UNi2Al3 (P6/mmm): calculated and measured properties

Band gap
- calculated, r2SCAN: 0.00 eV
- lab: 0 eV (a metal, no gap)

Bulk modulus
- calculated, r2SCAN: 126 GPa
- lab: 150 GPa (powder, 295 K, synchrotron XRD in diamond anvil cell)